First-principles data

With PBE, we obtain for Zn2SiO4 [I-42d] (+1.2% uniaxial strain along [001]) an energy relative to the unstrained cell of 0.472 meV/atom and a uniaxial stress, positive in tension of 1.032 GPa.

Calculations on ordered Ga0.25Al0.75N [Cm, no. 8] (ε_biax = -2.25% in the (001) plane) with LDA yield a computed band gap of 3.93 eV. Experimentally, Ga0.25Al0.75N (alloy, P63mc) has a band gap of 5.2 eV (film, doped, 295 K, photoluminescence).